DFT results

Task: estimate the r2SCAN result for monoclinic Pd2 Pt5 Ti2 (space group C2/m).
Answer: volume 15.1 Å³/atom

Task: estimate the r2SCAN result for Sr2Ca5Al2 (space group Cmce).
Answer: volume 40.5 Å³/atom

Task: estimate the r2SCAN result for monoclinic O12 Rh2 Y5 (space group C2/m).
Answer: volume 13.1 Å³/atom

Q: What does r2SCAN give for tetragonal Ag2 La2 Sn1 (space group P4/mbm)?
A: The volume is 26.9 Å³/atom.

Q: What does r2SCAN give for orthorhombic B4 Dy1 Re1 (space group Pbam)?
A: The volume is 10.3 Å³/atom.

Task: estimate the r2SCAN result for Ba3La2UN6 (space group C2/m).
Answer: volume 19.2 Å³/atom

Task: estimate the r2SCAN result for rhombohedral Au1 C1 Ti2 (space group R-3m).
Answer: volume 13.9 Å³/atom

Q: What does r2SCAN give for tetragonal Pt6 Y1 Zr1 (space group P4/mmm)?
A: The volume is 16.7 Å³/atom.

Task: estimate the r2SCAN result for rhombohedral Co1 Fe3 Hf2 (space group R-3m).
Answer: volume 14.3 Å³/atom

Q: What does r2SCAN+U+rVV10 give for trigonal Br9 K3 Mn2 Tl1 (space group P-3m1)?
A: The volume is 32.4 Å³/atom.

Q: What does r2SCAN+U give for tetragonal Ni1 O6 Ru1 Sr2 (space group P4/mnc)?
A: The volume is 12.0 Å³/atom.

Task: estimate the r2SCAN result for hexagonal As1 Ir1 Mg1 (space group P-62m).
Answer: volume 16.1 Å³/atom

Task: estimate the r2SCAN result for Ti2NbAu (space group P4/mmm).
Answer: volume 17.0 Å³/atom

Task: estimate the r2SCAN+rVV10 result for triclinic C6H11N3O6 (space group P-1).
Answer: volume 8.7 Å³/atom
Experiment gives it a volume of 9.32 Å³/atom (173 K, diffraction).

Q: What does r2SCAN give for tetragonal Bi1 Cu2 O2 Pr1 S2 (space group P4mm)?
A: The volume is 16.4 Å³/atom.

Q: What does r2SCAN+U give for orthorhombic B2 Ni5 O10 Zr1 (space group Pmc21)?
A: The volume is 9.9 Å³/atom.

Q: What does r2SCAN+U give for Na2LiUO4 (space group I4/mmm)?
A: The volume is 13.0 Å³/atom.

Task: estimate the r2SCAN result for hexagonal Ag2 Ba1 Zn3 (space group P6/mmm).
Answer: volume 21.1 Å³/atom

Task: estimate the r2SCAN result for tetragonal Ge6 La1 Ru4 (space group I-42m).
Answer: volume 17.8 Å³/atom

Q: What does r2SCAN give for tetragonal Au1 K1 Sn3 (space group I4mm)?
A: The volume is 28.3 Å³/atom.

Task: estimate the r2SCAN+rVV10 result for WMoSe2S2 (space group P3m1).
Answer: volume 19.3 Å³/atom

Task: estimate the r2SCAN result for hexagonal Mg6 Sc1 Y2 (space group P6/mmm).
Answer: volume 25.3 Å³/atom

Task: estimate the r2SCAN result for MnPt5Cu2 (space group I4/mmm).
Answer: volume 14.2 Å³/atom

Q: What does r2SCAN+rVV10 give for tetragonal Au1 Ba8 Sb5 (space group I-4)?
A: The volume is 40.2 Å³/atom.